Rb<sub>2</sub>PdH<sub>6</sub> (Fm-3m, cubic), point defect Sr<sub>Rb</sub>, 1 of 8 replaced
functional: hybrid DFT (HSE06)
computed widest gap near the Fermi level: 4.012 eV
computed gap between filled and empty levels: 0.000 eV

Rb<sub>2</sub>SeBr<sub>4</sub> (I4/mmm, tetragonal), point defect Te<sub>Br</sub>, 1 of 16 replaced
functional: B3PW91
computed widest gap near the Fermi level: 1.883 eV
computed gap between filled and empty levels: 1.883 eV
net spin moment of the cell: 1 μB
largest spin moment on one atom: 0.433 μB

KNaTa2O6 (Fm-3m), Ca substituting for Na, 1 in 4
functional: hybrid DFT (HSE06)
computed widest gap near the Fermi level: 3.664 eV
computed gap between filled and empty levels: 0.000 eV

LaHfNO<sub>2</sub> (I2<sub>1</sub>2<sub>1</sub>2<sub>1</sub>, orthorhombic), point defect P<sub>N</sub>, 1 of 6 replaced
functional: hybrid DFT (HSE06)
computed widest gap near the Fermi level: 2.760 eV
computed gap between filled and empty levels: 2.760 eV
observed: undoped LaHfNO2 (Pnma): band gap = 3.35 eV

ZnCN2 (C2)
functional: HSE12s
computed widest gap near the Fermi level: 4.980 eV
computed gap between filled and empty levels: 4.980 eV
observed: ZnCN2 (I-42d): band gap = 4.32 eV (indirect gap)

platinum disulphide (PtS<sub>2</sub>), atomically thin sheet
functional: mBEEF
computed widest gap near the Fermi level: 2.216 eV
computed gap between filled and empty levels: 2.216 eV

double perovskite Ba₂MgO₆U
functional: DFT (r2SCAN)
computed widest gap near the Fermi level: 2.308 eV
computed gap between filled and empty levels: 2.308 eV

lanthanum lutetium oxide (LaLuO<sub>3</sub>) (R-3, rhombohedral)
functional: DFT (r2SCAN)
computed widest gap near the Fermi level: 4.343 eV
computed gap between filled and empty levels: 4.343 eV
observed: LaLuO3 (perovskite, Pnma): optical gap = 5.6 eV